Simulation summary

compound & space group & system & method & remark & result & lab value \\
\hline
TaSnS2Se2 & Pm & As replacing S (next to 2 Sn and 1 Ta), 1 in 8 & PBE+D3(BJ) & - & density of states N(E) averaged over approximately E_F ± 0.4 eV 0.298 states/eV per atom & - \\
WSiC2 & P63mc & neutral W monovacancy, 32-atom cell, from the pure elements & DFT (PBEsol) & - & formation energy E_f 2.62 eV & - \\
In2PAs & Cm & - & DFT (PBE) & - & calculated gap between the highest occupied and lowest unoccupied levels 0.000 eV & - \\
2H-SiC & - & (11-20)-oriented surface, 6.2 Å film, hydrogen-capped & DFT-LDA & - & CBM depth below vacuum 2.14 eV & - \\
CaAsTe3 & R-3 & atomically thin sheet, 2 layers & HSE06@PBE & - & calculated electronic band gap 1.41 eV & - \\
Mg3ZnCd2Te6 & P31m & - & DFT (PBEsol) & - & orientationally averaged effective hole mass (harmonic average) 0.284 m0; G_H 13.18 GPa; modulus of elasticity (Hill average) 35.62 GPa; largest normal-mode wavenumber at the simulation cell's Brillouin-zone center 253.6 1/cm; enthalpy of mixing ΔH_mix from the P3m1 end members MgZnTe2 and MgCdTe2 -3.432 meV atom⁻¹; ν_VRH 0.351 & - \\
ordered Hf0.5Zr0.5C & P4/mmm & (1 1 0)-oriented surface, 4.7 Å film & DFT (PBE) & doubtful & vacuum work function 3.01 eV & - \\
trigonal In2S3 & P-3m1 & atomically thin sheet, 1 layer & HSE06@PBE & - & CBM depth below vacuum 5.63 eV & - \\
Pb2SSe & R-3m & (11-20) surface, 10.6 Å film & DFT (r2SCAN) & - & E_vac − E_VBM 4.47 eV & - \\
rocksalt CaSe & Fm-3m & (1 1 0)-oriented surface, 8.4 Å film & DFT (PBEsol) & - & calculated electronic band gap 1.95 eV & bulk CaSe (NaCl structure, Fm-3m): band gap 3.85 eV (2 K, indirect, X-Gamma) \\
GeC & P-6m2 & atomically thin sheet, 2 layers & AM05 & doubtful & CBM depth below vacuum 2.86 eV & - \\
α-SnSe & Pnma & sheet, 3 layers & HSE06@PBE & - & calculated E_g^dir 1.606 eV & bulk SnSe (orthorhombic (GeS-type, Pnma)): smallest direct gap 1.07 eV (single crystal, 20 K, photoreflectance) \\
LiAg2Cd & Fm-3m & (1 1 0)-oriented surface, 9.4 Å film & DFT (PBE) & doubtful & density of states N(E) averaged over approximately E_F ± 0.2 eV 0.410 states/eV per atom & - \\
ZrAlB4 & Pmmm & C substituting for B (site 1 of 2), 1 in 16 & DFT (PBE) & - & lattice parameter along the a axis 3.076 Å; b lattice parameter 3.486 Å; lattice constant c 5.269 Å; average distance from the dopant site to its 3 nearest neighbors 1.704 Å; lattice volume change on a per-atom basis -0.336 % & - \\
YSc7N8 & C2/m & O replacing N (site 3 of 4), 12.5% O & DFT (PBEsol) & - & density of states N(E) averaged over approximately E_F ± 0.4 eV 0.107 states/eV per atom & - \\
GaAlO3 & R-3 & (0001)-oriented surface, 8.8 Å film & DFT (PBE) & - & CBM depth below vacuum 2.84 eV & - \\
BaCd2Sb2 & P-3m1 & (11-20)-oriented surface, 9.7 Å film & PBE+D4 & - & E_vac − E_VBM 3.79 eV & - \\
Zr4Co4Bi3Sb & P-43m & - & DFT (PBEsol) & - & conduction-band effective mass 1.64 m0 & - \\
face-centered cubic Li & - & (0 0 1)-oriented surface, 12.9 Å film & DFT-LDA & - & vacuum work function 2.66 eV & Li (phase not stated): work function 2.9 eV (polycrystal, not well substantiated, field emission) \\
PtNiSi2 & Pmc21 & (0 1 0)-oriented surface, 11.5 Å film & DFT-LDA & - & vacuum work function 4.97 eV & - \\
CsKF2 & P4/mmm & - & B3LYP & - & calculated electronic band gap 7.15 eV & - \\
HfZrSnSe6 & Cm & atomically thin sheet, 2 layers & PBE+D3(BJ) & - & CBM depth below vacuum 5.39 eV & - \\
B2 CoFe & - & (1 1 0)-oriented surface, 9.9 Å film & DFT (PBEsol) & - & calculated electronic band gap 0.00 eV & bulk CoFe (phase not stated): band gap 0 eV (metallic, no gap) \\
WTaSe3Te & P3m1 & Sb substituting for W, 1 in 4 & DFT (r2SCAN) & - & density of states N(E) averaged over approximately E_F ± 0.4 eV 0.541 states/eV per atom & - \\